DFT results

nickel bromide (NiBr<sub>2</sub>) (#164) (initial structure: C2/m) was studied in PET-OMat-S (machine-learned potential) (remark: doubtful: it includes the strain energy of another functional's geometry), where its energy difference ΔE with respect to the P42/mnm phase equals -98.64 meV/atom. Measurements on unstrained TlAlF4 (I4/mcm) find a = 5.142, c = 12.807 Å (diffraction). Measurements on unstrained TlAlF4 (tetragonal, P4/mmm) find a density of 6.09 g/cm³. TlAlF4 (I4/mcm) (-0.75% biaxial strain in the (110) plane) was studied in DFT-PBEsol, where its unit cell dimension a equals 5.080 Å, its lattice parameter c equals 12.63 Å, its ρ equals 6.265 g/cm^3, its nearest-neighbor distance averaged over all atoms equals 1.982 Å, its smallest first-neighbour distance of fluorine equals 1.782 Å and its distance from F to its farthest first-shell neighbor equals 1.838 Å. Within MACE-MPA-0 (machine-learned potential), ordered Ti<sub>1.5</sub>Zr<sub>1.5</sub>C<sub>2</sub> (#156) (remark: without LO-TO splitting) is found to have an ω<sub>max</sub>(Γ) of 584 cm^-1. ordered Ge<sub>0.75</sub>Si<sub>0.25</sub>O<sub>2</sub> (#10) ((010) plane strained biaxially by +2.4%) was studied in DFT-PBEsol, where its unit cell dimension a equals 4.479 Å, its b lattice parameter equals 2.807 Å, its lattice parameter c equals 8.981 Å, its ρ equals 5.500 g/cm^3, its nearest-neighbor distance averaged over all atoms equals 1.853 Å and its smallest first-neighbour distance of oxygen equals 1.817 Å. Within PBE+D3(BJ), As<sub>2</sub>SeTe<sub>2</sub> (#166) is found to have a ρ of 6.305 g/cm^3, a nearest-neighbor distance averaged over all atoms of 2.805 Å, a unit cell dimension a of 3.945 Å, a lattice parameter c of 28.37 Å and a closest interatomic contact involving tellurium of 2.803 Å. Within DFT-PBEsol, IrNiGeSi (#99) is found to have an E<sub>f</sub> of -0.39 eV/atom. Pb2HfSnO6 (P4/mmm) (at 5 GPa) was studied in DFT-PBEsol, where its average electron effective mass equals 0.27 m_0. Within DFT-PBE, ordered GeHf<sub>0.5</sub>Zr<sub>0.5</sub>O<sub>3</sub> (#160) (6 GPa) is found to have a calculated bandgap energy of 3.56 eV. In the lab, SiO2 (P3121) shows a volume of 12.56 Å³/atom (diffraction). Within SevenNet-0 (machine-learned potential), silica (SiO<sub>2</sub>) (#70) is found to have an atomic volume of 14.0 Å³ per atom. Within DFT-PBE, K<sub>2</sub>MgO<sub>2</sub> (#71) is found to have an E<sub>f</sub> of -1.62 eV/atom. Cd2HgZnSe4 (P3m1) was studied in PBE0@PBE, where its calculated lowest direct bandgap equals 1.626 eV. Sr<sub>2</sub>RhO<sub>2</sub>S<sub>2</sub> (#139) was studied in DFT-PBE, where its magnetic moment per atom equals 0.15 μ_B/atom.